Crystal  Space group  Theory  Result  experimental value
wurtzstannite Cu2ZnGeS4  -  HSE06 hybrid DFT  density 4.316 g/cm³; mean distance to the nearest neighbour 2.264 Å; lattice constant a 7.454 Å; lattice constant b 6.544 Å; lattice constant c 6.205 Å; mean distance from Ge to its 4 nearest neighbours 2.234 Å  density = 4.37 g/cm³ (orthorhombic wurtz-stannite, observed), a = 7.509, b = 6.479, c = 6.192 Å (powder, on the paper's own axes)
YAlO3  Pnma  HSE06 hybrid DFT  density 5.373 g/cm³; mean distance to the nearest neighbour 1.970 Å; lattice constant a 5.328 Å; lattice constant b 7.360 Å; lattice constant c 5.166 Å; mean distance from Y to its 8 nearest neighbours 2.396 Å  density = 5.37 g/cm³ (perovskite, single crystal), a = 5.329, b = 7.37, c = 5.178 Å (single crystal, single-crystal X-ray diffraction, on the paper's own axes)
AgSbSeS2  Cm  r2SCAN meta-GGA  density 4.834 g/cm³; mean distance to the nearest neighbour 2.499 Å; lattice constant a 14.63 Å; lattice constant b 3.844 Å; lattice constant c 9.767 Å; β of the conventional cell 111.2 °  -
Ti4Mn16Al3Ga  P-43m  r2SCAN meta-GGA  density 7.005 g/cm³; mean distance to the nearest neighbour 2.466 Å; lattice constant a 6.615 Å; mean distance from Al to its 16 nearest neighbours 2.772 Å; mean distance from Ga to its 16 nearest neighbours 2.771 Å  -